First-principles data

According to HSE06@PBE, orthorhombic KNaTa2O6 (Amm2) ((100) in-plane biaxial strain of +1.5%) has a theoretical smallest direct gap of 4.415 eV.

At the M08-HX level, triclinic GaSe2 (P1) (+0.8% strain applied along the [100] axis) shows a theoretical smallest direct gap of 4.075 eV.

At the HSE12 level, tetragonal La2TiN2Se2 (I4/mmm) shows a theoretical smallest direct gap of 1.240 eV.

According to vdW-DF-C09, ZrPt2Se6 (C2/m) (+2.4% biaxial strain in the (001) plane) has a theoretical smallest direct gap of 0.654 eV.

According to DFT-HSE06, monoclinic Sn2HfF8 (C2/m) (+1.5% (001) biaxial strain, out-of-plane dimension fixed) has a theoretical smallest direct gap of 5.268 eV.

According to HSE06+D3, monoclinic PtSeS (Pm) (Pm-type order, 50% pairs of dissimilar atoms) has a theoretical smallest direct gap of 1.471 eV and an energy relative to the P2/m order with 67% unlike pairs of 5.020 meV/atom.

At the DFT-HSE06 level, orthorhombic PbMgSe2 (Pmmn) (under +3% shear between [010] and [100]) shows a theoretical smallest direct gap of 1.941 eV.

According to PBEsol0, tetragonal carbon dioxide (CO2) (P42/mnm) (at 0.5 gigapascals) has a theoretical smallest direct gap of 9.533 eV.

At the GW (G0W0 from r2SCAN) level, orthorhombic elemental fluorine (F) (Cmce) shows a theoretical smallest direct gap of 9.456 eV.

At the DFT-r2SCAN level, CdI2-type silicon(IV) sulfide (under +6.75% shear between [0001] and [1-100]) shows a theoretical smallest direct gap of 2.277 eV.

According to DFT-HSE06, Bi2InO4F (C2/m) (+0.8% biaxial strain in the (001) plane) has a theoretical smallest direct gap of 3.421 eV and a median energy of the optical transitions of 7.534 eV.

According to r2SCAN+rVV10, triclinic C6H6N4O2 (P-1) ((100) in-plane biaxial strain of +2%) has a theoretical smallest direct gap of 2.741 eV.

At the PBEsol+D3(BJ) level, orthorhombic indium oxide bromide (InOBr) (Pmmn) shows a theoretical smallest direct gap of 2.242 eV.

At the HSEsol level, Mg4CdTe5 (P3m1) shows a theoretical smallest direct gap of 2.320 eV.

At the r2SCANh level, rhombohedral MgPb4S5 (R-3m) shows a theoretical smallest direct gap of 1.292 eV.

According to DFT-r2SCAN, Zn5HgSe3Te3 (P3m1) has a theoretical smallest direct gap of 0.729 eV.

At the GLLB-SC level, tetragonal MgTl2CdF6 (P4/mmm) shows a theoretical smallest direct gap of 6.379 eV.

According to vdW-DF-cx, ZnN3 (P21/c) has a theoretical smallest direct gap of 1.442 eV.

According to r2SCAN+D3(BJ), triclinic C4H5BrN2O (P-1) has a theoretical smallest direct gap of 4.154 eV.

At the r2SCANh level, triclinic Li4SnSiS6 (P1) (+1.5% strain applied along the [100] axis) shows a theoretical smallest direct gap of 3.591 eV and a median energy of the optical transitions of 7.848 eV.

According to HSE06@PBE, tetragonal CaPbSn2O6 (P4/mmm) has a theoretical smallest direct gap of 4.394 eV.

At the GW (G0W0 from HSE06) level, orthorhombic Ga2O2ClBr (Pmm2) shows a theoretical smallest direct gap of 5.692 eV.

According to DFT-r2SCAN, trigonal LiAg2TlSe2 (P-3m1) has a theoretical smallest direct gap of 0.394 eV.

According to DFT-HSE06, KPtO6I (P312) has a theoretical smallest direct gap of 3.722 eV.

At the GW (G0W0 from PBEsol) level, monoclinic calcium sulphite (CaSO3) (P21/c) shows a theoretical smallest direct gap of 7.588 eV.

At the DFT-HSE06 level, monoclinic potassium tetratitanate (K2Ti4O9) (C2/m) (-1.2% strain applied along the [010] axis) shows a theoretical smallest direct gap of 4.995 eV, an energy relative to the unstrained cell of 1.121 meV/atom and a uniaxial stress, positive in tension of -2.245 GPa. Experimentally, unstrained K2Ti4O9 (C2/m) has a band gap of 3.54 eV (optical absorption edge).

At the HSE06@PBE level, orthorhombic Ga5AlP2As4 (Pmm2) (under +1.8% shear between [010] and [001]) shows a theoretical smallest direct gap of 1.853 eV.

According to GW (G0W0 from r2SCAN), triclinic In2GaBNP3 (P1) ((010) in-plane biaxial strain of +1%) has a theoretical smallest direct gap of 0.698 eV.

At the HSE06+D3 level, CdI2-type hafnium(IV) selenide (+1.5% strain applied along the [1-100] axis) shows a theoretical smallest direct gap of 2.127 eV, a hole mass (harmonic mean over directions) of 0.268 m_e, an energy relative to the unstrained cell of 1.523 meV/atom and a uniaxial stress, positive in tension of 1.667 GPa. As measured, unstrained HfSe2 (1T, P-3m1) has a smallest direct gap of 2.02 eV (reflectivity).

At the B3LYP level, anatase (titanium(IV) oxide) ((001) in-plane biaxial strain of +2%) shows a theoretical smallest direct gap of 4.213 eV. In experiments on unstrained TiO2 (anatase, I41/amd), the smallest direct gap is 3.5 eV.

According to DFT-HSE06, monoclinic Pb3TeSeI2 (Cm) has a theoretical smallest direct gap of 1.795 eV.

At the DFT-HSE06 level, rhombohedral ordered Cs0.75K0.25F (R3m) shows a theoretical smallest direct gap of 6.964 eV and a hole mass (harmonic mean over directions) of 1.854 m_e.